{"compound": "ReO3-type tungstic oxide", "system": "(111) plane strained biaxially by +1.2%", "method": "SevenNet-l3i5 (machine-learned potential)", "cell volume per atom [A^3/atom]": 14.5, "measured": "unstrained WO3 (P21/c): volume = 13.24 Å³/atom (diffraction)"}
{"compound": "Na4In2PSb", "space_group": "Amm2", "method": "MS1", "remark": "doubtful: it includes the strain energy of another functional's geometry", "enthalpy of formation [eV per atom]": -0.17}
{"compound": "C15 NbCr2", "space_group": "Fd-3m", "method": "N12-SX", "calculated band gap [eV]": 0.00}
{"compound": "CaZr2SO8", "space_group": "Cmmm", "method": "MACE-MPA-0 (machine-learned potential)", "enthalpy of formation [eV per atom]": -2.42}
{"compound": "Zr2ZnAl", "space_group": "I4/mmm", "method": "DFT (PBEsol)", "remark": "without LO-TO splitting", "top zone-centre optical mode [cm⁻¹]": 313}
{"compound": "Y2S2Se", "space_group": "Immm", "system": "under +6.75% shear between [010] and [100]", "method": "AM05", "calculated band gap [eV]": 1.69}
{"compound": "Cd5ZnS2Te4", "space_group": "P3m1", "method": "r2SCAN meta-GGA", "harmonic mean of the directional hole effective masses [mₑ]": 0.263}
{"compound": "BaSrNF", "space_group": "R3m", "method": "RPA@r²SCAN", "enthalpy of formation [eV per atom]": -1.92}
{"compound": "rubidium ruthenium oxide (Rb4RuO4)", "space_group": "C2/m", "system": "under +2.25% shear between [100] and [010]", "method": "WC", "largest local spin magnetic moment μ_spin [μB]": 1.253}
{"compound": "MgHfSiO5", "space_group": "Cc", "system": "pressure: 8 GPa", "method": "PET-OMAD-S (machine-learned potential)", "cell volume per atom [A^3/atom]": 11.4}
{"compound": "ZrSn2S5Se", "space_group": "P3m1", "system": "(0001) plane strained biaxially by -1.6%", "method": "PET-OMat-S+D3(BJ) (machine-learned potential)", "strain energy [meV/atom]": 5.634, "average in-plane normal stress (+ tensile, − compressive) [GPa]": -2.532}
{"compound": "zirconium selenide (ZrSe5)", "space_group": "Cmcm", "system": "uniaxial strain ∥ [001]: -2.4%, transverse dimensions constant", "method": "r²SCAN+D3(BJ)", "remark": "doubtful", "lowest optical-branch frequency at the BZ center (negative for an imaginary mode) [cm⁻¹]": -77.28}
{"compound": "CdInGaSe2Te2", "space_group": "C2", "method": "DFT (PBEsol)", "remark": "doubtful", "⟨ε_∞⟩": 9.059, "long-wavelength index of refraction (isotropic average)": 3.010}
{"compound": "intermetallic CoNiCuAl2", "space_group": "P3m1", "system": "under +1.5% shear between [0001] and [1-100]", "method": "HISS", "calculated band gap [eV]": 0.00}
{"compound": "Ta4C3O", "space_group": "Pm-3m", "method": "r2SCAN meta-GGA", "remark": "doubtful: the cell and its end members may not have kept one structure", "alloy formation enthalpy from the Fm-3m parent compounds TaC and TaO [meV/atom]": -48.07}
{"compound": "In2BP3", "space_group": "I-4m2", "system": "-3.6% (001) biaxial strain, out-of-plane dimension fixed", "method": "DFT (PBEsol)", "calculated band gap [eV]": 0.00}
{"compound": "copper oxide (Cu3O)", "space_group": "P-31m", "system": "pressure: 3 GPa", "method": "SevenNet-l3i5 (machine-learned potential)", "remark": "doubtful: it relaxed to a cell whose proportions differ from the given one's by over 8%; without LO-TO splitting", "top zone-centre optical mode [cm⁻¹]": 378}
{"compound": "Ni2PbO4", "space_group": "Fd-3m", "method": "WC", "average DOS within approximately ±0.4 eV of the Fermi level [states/eV per atom]": 0.520, "spin polarisation in the vicinity of the Fermi level [%]": 25.89, "largest local spin magnetic moment μ_spin [μB]": 1.258}
{"compound": "calcium palladium hydride (Ca2PdH4)", "space_group": "I4/mmm", "method": "MACE-MPA-0 (machine-learned potential)", "lowest optical-branch frequency at the BZ center (negative for an imaginary mode) [cm⁻¹]": 113.2}
{"compound": "calcium zinc tungsten arsenide (CaZn2WAs4)", "space_group": "I-42m", "method": "DFT (PBEsol)", "lowest optical-branch frequency at the BZ center (negative for an imaginary mode) [cm⁻¹]": 15.54}
{"compound": "intermetallic IrGaAl2", "space_group": "Cmcm", "method": "r2SCAN meta-GGA", "intrinsic resistivity at 300 K [μΩ·cm]": 33.3}
{"compound": "InGa4P4Sb", "space_group": "R3m", "method": "r2SCAN meta-GGA", "enthalpy of formation [eV per atom]": -0.34}
{"compound": "intermetallic Nb8TaW3", "space_group": "C2/m", "method": "r2SCAN meta-GGA", "polycrystalline P-wave velocity [km/s]": 4.621, "transverse sound velocity v_t of the polycrystalline aggregate [km/s]": 1.729, "Debye temperature from elastic constants [K]": 225.4}
{"compound": "rhombohedral tungsten(IV) sulfide", "system": "under +1.2% shear between [11-20] and [1-100]", "method": "DFT-LDA", "lowest optical-branch frequency at the BZ center (negative for an imaginary mode) [cm⁻¹]": 299.1}